First-principles data

According to r2SCAN+rVV10, MoNbSeTe3 (P3m1) (-1.5% equibiaxial strain in (0001)) has a volume of 24.8 A^3/atom.
At the r²SCAN level, CoSe (P63/mmc) shows an electron-phonon resistivity at 300 K of 31.2 μΩ·cm.
According to HSE, HfSe2 (P63mc) has a calculated lowest direct bandgap of 2.226 eV. Measurements on HfSe2 (1T, P-3m1) find a smallest direct gap of 2.02 eV (reflectivity).
According to r2SCAN0, ordered AlP0.2As0.6Sb0.2 (R3m) has a calculated VBM–CBM gap of 1.88 eV.
According to GGA-PBEsol, Ag8Re (I4/mmm) (same cell size and shape as RePt8) has a magnetic moment per atom of 0.14 μB per atom.
According to r2SCAN+D3(BJ)+SOC, AgIrTi2 (P4/mmm) has a volume of 15.5 A^3/atom.
According to r²SCAN, ordered In0.25Al0.75N (Pm) (+2% (010) biaxial strain, out-of-plane dimension fixed) has a calculated lowest direct bandgap of 2.312 eV.
At the MN15 level, ordered Ga0.25Al0.75N (R-3m) (-2% equibiaxial strain in (0001)) shows a calculated lowest direct bandgap of 7.845 eV. Measurements on Ga0.25Al0.75N (alloy, wurtzite, P63mc) find a band gap of 5.25 eV (film, 300 K, deep-UV photoluminescence).